Q: What does DFT (LDA) give for a sheet of HfZr2TiSe8 (space group P2/m) (2 layers)?
A: The VBM depth below vacuum is 5.8 eV.

Q: What does DFT-PBEsol give for Sc5Al3N8 (space group Cmm2)?
A: The cell volume per atom is 10 Å³/atom.

Q: What does DFT-PBEsol give for V_B⁰ in a sheet of boron nitride (in-plane strain εxx = εyy = +1.6%, 32 atoms per cell)?
A: The calculated largest gap near EF is 2.963 eV and the calculated highest occupied to lowest unoccupied eigenvalue gap is 0.151 eV.

Task: estimate the DFT-r2SCAN result for Y_i⁰ in lanthanum yttriate (space group P2/m, no. 10) (supercell of 30 atoms).
Answer: maximum displacement of a host atom from its unrelaxed position 0.394 Å

Task: estimate the DFT-PBEsol result for ordered Si0.75Ge0.25O2 (space group P1, no. 1).
Answer: calculated density 2.236 g/cm3, mean distance to the closest neighbouring atom 1.633 Å, cell parameter a 4.962 Å and Si–neighbour distance averaged over the 4 closest atoms 1.627 Å

Q: What does DFT-PBEsol give for nonacobalt octasulfide (space group I4/mmm, no. 139)?
A: The cell parameter a is 6.819 Å and the c-axis lattice parameter is 9.645 Å.

Q: What does DFT (LDA) give for Rh3Te4 (space group C2/m, no. 12)?
A: The density of states within about 0.4 eV of the Fermi energy is 0.577 states/eV per atom.

Task: estimate the LAK result for Hf2Zr2TiN5 (space group Immm, no. 71) (remark: doubtful: it includes the strain energy of another functional's geometry).
Answer: E_f -1.8 eV atom⁻¹

Task: estimate the DFT-PBEsol result for MoSiC2 (space group P63mc, no. 186).
Answer: density of states within about 0.4 eV of the Fermi energy 0.453 states/eV per atom

Q: What does DFT-PBE give for V_Si⁰ in Si2GeO6 (space group C2, no. 5) (supercell of 36 atoms)?
A: The average outward relaxation of the first-neighbor shell around the defect is -0.272 Å and the maximum displacement of a host atom from its unrelaxed position is 1.030 Å.

Q: What does DFT (LDA) give for AlIn3Sb3N (space group R3m, no. 160)?
A: The calculated electronic band gap is 0.0 eV.

Task: estimate the DFT-PBE result for V_O⁰ (3-fold site) in Bi2FeAlO6 (space group R3, no. 146) (supercell of 30 atoms).
Answer: maximum displacement of a host atom from its unrelaxed position 0.699 Å

Q: What does MACE-MPA-0 (machine-learned potential) give for Hf2Cd(001) (space group I4/mmm, no. 139) (6.9 Å thick)?
A: The surface formation energy is 2.4 J/m2.

Task: estimate the LAK result for zincblende cadmium(II) telluride(110) (7.0 Å thick).
Answer: electron affinity χ 3.7 eV
When CdTe (cubic, F-43m) is measured, the electron affinity is 4.28 eV.

Q: What does DFT-r2SCAN give for P_As (site 4 of 6) in In5AlAs6 (space group P1, no. 1) (1 of 12 replaced)?
A: The energy of substitution is 0.0 eV.

Task: estimate the DFT (LDA) result for Bi2Sb2SeTe5 (space group P1) (remark: doubtful: the gap is so narrow that the bands may be crossed or inverted).
Answer: calculated electronic band gap 0.1 eV

Task: estimate the DFT-PBE result for a neutral H interstitial in NbMoN2 (space group P63/mmc) (32-atom cell).
Answer: density of states within about 0.4 eV of the Fermi energy 0.282 states/eV per atom

Task: estimate the DFT-PBEsol result for the (001) surface of Ni3Al4 (space group C2/m) (12.4 Å film).
Answer: surface formation energy 2.3 J/m2

Task: estimate the SCAN result for inverse Heusler Mn2CoAl(110) (6.0 Å thick).
Answer: magnetization M 2.0 μB/atom

Q: What does DFT (LDA) give for P_Se (site 1 of 2) in α-gold monoselenide (1 of 12 replaced)?
A: The density of states within about 0.4 eV of the Fermi energy is 0.245 states/eV per atom.

Q: What does DFT-r2SCAN give for the (010) surface of MgCd4STe4 (space group Cm) (4.6 Å film)?
A: The VBM depth below vacuum is 5.9 eV.

Task: estimate the DFT (LDA) result for theta-Al2Cu(101) (7.6 Å thick).
Answer: density of states within about 0.2 eV of the Fermi energy 0.377 states/eV per atom

Q: What does DFT-PBEsol give for the (001) surface of δ′-Ti2N (space group I41/amd) (8.8 Å film)?
A: The calculated electronic band gap is 0.0 eV.

Q: What does DFT-r2SCAN give for elemental tantalum (space group Im-3m, no. 229)?
A: The density of states within about 0.4 eV of the Fermi energy is 1.235 states/eV per atom, the modulus of rigidity (Hill average) is 64.76 GPa, the modulus of elasticity (Hill average) is 175.5 GPa, the stiffness matrix element C11 is 271.6 GPa, the stiffness matrix element C12 is 167.3 GPa and the stiffness matrix element C44 is 74.86 GPa.
Experimentally, it has a shear modulus of 69 GPa (annealed), a Young's modulus of 185 GPa (bcc), a C11 of 266.8 GPa (bcc, single crystal, 300 K), a C12 of 157 GPa (bcc, single crystal, 300 K, adiabatic) and a C44 of 82.5 GPa (at 25 °C, by ultrasonic pulse superposition, on a single crystal).